Simulation summary

Pb2ZrTiO6 (Amm2), +1% uniaxial strain along [100] | SevenNet-l3i5 (machine-learned potential) | volume 14 Å³ per atom
AlN (Fm-3m, No. 225) | PBE+D3 | volume 8 Å³ per atom [measured: AlN (P63mc): volume 10.43 Å³/atom (diffraction)]
L10 FeNi, -2% uniaxial strain along [110] | PET-OMat-S (machine-learned potential) | volume 11 Å³ per atom [measured: unstrained FeNi (P4/mmm): volume 11.49 Å³/atom (diffraction)]
double perovskite Ba2ScNbO6 (Fm-3m) | PBE+D3(BJ) | volume 14 Å³ per atom
fluorite O2Zr | PBEsol | volume 11 Å³ per atom [measured: volume 10.99 Å³/atom (diffraction)]
SnSi4Ge5 (R3m), -1.5% biaxial strain in the (10-10) plane | PET-OMat-S (machine-learned potential) | volume 23 Å³ per atom
BaCaTi2O6 (P4/mmm) | PBEsol | volume 12 Å³ per atom
O2P2Te (I4/mmm, No. 139) | PBEsol | volume 14 Å³ per atom
GeO8Si3 (Immm, No. 71) | rigid-ion Morse (force field) | volume 9 Å³ per atom
CaHfO6PbZr (F-43m, No. 216) | PBE | volume 14 Å³ per atom
AgAsCa (P-62m, No. 189), -1.6% biaxial strain in the (0001) plane | PBE | volume 21 Å³ per atom [measured: unstrained AgAsCa (P-62m): volume 21.32 Å³/atom (diffraction)]
Cs4Au6S5 (P31m), +0.5% uniaxial strain along [0001] | PET-OMat-S (machine-learned potential) | volume 36 Å³ per atom [measured: unstrained Cs4Au6S5 (P31m): volume 32.04 Å³/atom (diffraction)]
Cd5Ga3 (Pmmm, No. 47), +3% biaxial strain in the (010) plane | PET-MAD-S 1.6 (machine-learned potential) | volume 21 Å³ per atom
MoO9Re2 (P4/mmm, No. 123), +2.4% biaxial strain in the (001) plane | PBE | volume 14 Å³ per atom
Al2InN4Sc (Pm, No. 6) | PET-OMat-S (machine-learned potential) | volume 13 Å³ per atom
CdMg2O3 (P3m1) | PBE | volume 14 Å³ per atom